monoclinic GeSi3C3Sn [Cm, #8]; r²SCAN (remark: doubtful: it includes the strain energy of another functional's geometry); ΔEf: 0.2 eV per atom
(110) tetragonal NbP surface [I41md, #109], t_film = 3.5 Å; GGA-PBE; γ_surf: 2.1 J/m^2
TiS [P-6m2], (11-20) surface, 8.1 Å film; PET-OMat-S (machine-learned potential); γ_surf: 1.4 J/m^2
TiSi2, slab cut parallel to the (001) plane, t ≈ 8 Å, outermost Ti atoms replaced with V; GGA-PBEsol; N(E) within ~0.2 eV of EF: 0.690 states/eV per atom
CrFeB4 [P-6m2], neutral B vacancy (site 1 of 2), 24-atom cell; GGA-PBEsol (remark: doubtful); total spin magnetic moment of the cell: 1.634 μB
NdN [Fm-3m]; HSE06+D3(BJ); net magnetic moment μ: 1.5 Bohr magnetons per atom; vs experimental value: saturation moment per atom 1.55 μB (NaCl type, 0 K)
hexagonal AuPt [P-6m2, #187]; MACE-MPA-0 (machine-learned potential); mean atomic volume: 17 A^3/atom
(110) half-Heusler BiCoZr surface, t_film = 6.5 Å; GGA-PBEsol; workfunction: 4.0 eV
wurtzite GaP [P63mc, #186]; HSE03; computed largest Eg near the Fermi energy: 1.947 eV; computed occupied-unoccupied gap: 1.947 eV; vs experimental value: GaP (wurtzite, P63mc): band gap 2.13 eV (nanostructure, 4 K)
(010) orthorhombic PtZrGe2 surface [Pmn21, #31], t_film = 18.6 Å; GGA-PBEsol; average nearest-neighbor distance: 2.588 Å; z_max − z_min of the slab's atomic positions: 17.12 Å; shortest interatomic distance d_min: 2.499 Å
(11-20) rhombohedral CdPbSSe surface [R3m, #160], t_film = 4.2 Å; GGA-PBEsol; average nearest-neighbor distance: 2.568 Å; z_max − z_min of the slab's atomic positions: 2.168 Å; shortest interatomic distance d_min: 2.470 Å
Ge2Al2S5 [P-3m1], sheet, 1 layer; rev-vdW-DF2; valence band maximum below the vacuum level: 5.6 eV
r-BN [R3m, #160], isolated sheet, 4 layers thick; LDA; cleavage energy: 0.2 J/m^2
(11-20) rhombohedral TiSiC2 surface [R3m, #160], t_film = 4.8 Å; GGA-PBE; electron affinity: 4.1 eV
γ-InSe, isolated sheet, 3 layers thick; HSE06@PBE; valence band maximum below the vacuum level: 5.8 eV
monoclinic Hf2S3Se [Cm, #8]; rVV10; mean atomic volume: 24 A^3/atom
tetragonal AlIn2As3 [I-4m2, #119]; optB88-vdW; computed Eg (direct): 0.335 eV
monoclinic Al3Ga3Y2N8 [Pm, #6]; PET-OMat-S (machine-learned potential); mean atomic volume: 13 A^3/atom
monoclinic TiMgO3 [C2/m, #12], neutral Ti-site vacancy, supercell of 30 atoms; PBE+U; computed largest Eg near the Fermi energy: 1.905 eV; computed occupied-unoccupied gap: 0.000 eV; vs experimental value: undoped TiMgO3 (geikielite, R-3): band gap 3.7 eV
monoclinic SnAlCu3Ag3 [Pm, #6], neutral Al antisite on the Cu site (site 3 of 3), supercell of 32 atoms; GGA-PBE; N(E) within ~0.4 eV of EF: 0.274 states/eV per atom
rhombohedral AlMg4Sb [R-3m, #166], neutral Mg-site vacancy (10-fold site), 24-atom supercell, elemental reference states; BLYP (remark: doubtful); formation energy: 0.7 eV
(100) tetragonal Ni2CoSi6 surface [I4/mmm, #139], t_film = 7.6 Å; GGA-PBE (remark: doubtful: it includes the strain energy of another functional's geometry); γ_surf: 1.4 J/m^2
(11-20) rhombohedral Bi surface [R-3m, #166], t_film = 13.7 Å; PBE+D3(BJ); workfunction: 4.0 eV; vs experimental value: Bi (rhombohedral, R-3m): work function 4.34 eV
monoclinic Mo3SeS5 [Cm, #8], isolated sheet, 2 layers thick; PBE+D3(BJ); average nearest-neighbor distance: 2.414 Å; distance between the outermost atomic planes: 9.383 Å; average interlayer spacing: 6.087 Å
rhombohedral ZnGeHfSnO6 [R3, #146]; MACE-MPA-0 (machine-learned potential) (remark: doubtful: the cell and its end members may not have kept one structure); energy relative to the composition-weighted average of ZnGeSn2O6 and ZnGeHf2O6 in their R3 forms: 5.119 meV/atom
cubic Sn4Pd4Ti3Zr [P-43m, #215]; GGA-PBEsol; average electron effective mass: 0.76 m₀
(11-20) trigonal GaBN2 surface [P3m1, #156], t_film = 8.6 Å; r²SCAN; average nearest-neighbor distance: 1.604 Å; z_max − z_min of the slab's atomic positions: 7.524 Å; shortest interatomic distance d_min: 1.437 Å
hexagonal MoWN2 [P63/mmc, #194], neutral N-site vacancy, supercell of 32 atoms; GGA-PBEsol; N(E) within ~0.4 eV of EF: 0.387 states/eV per atom
rhombohedral WVCN [R3m, #160]; PET-MAD-S 1.6 (machine-learned potential); ΔEf: -0.4 eV per atom
(0001) hcp Ag surface [P63/mmc, #194], t_film = 21.1 Å; GGA-PBEsol; N(E) within ~0.2 eV of EF: 0.307 states/eV per atom
(010) orthorhombic AlGaSb2 surface [Pmc21, #26], t_film = 15.0 Å; r²SCAN; valence band maximum below the vacuum level: 4.8 eV
SiGe [P-3m1], As substituting for Ge (site 2 of 3), 1 in 24; GGA-PBE (remark: doubtful: the moment doesn't fit the electron count, so bands are partly filled on this k-mesh); total spin magnetic moment of the cell: 0.551 μB; largest local spin magnetic moment μ_spin: 0.020 μB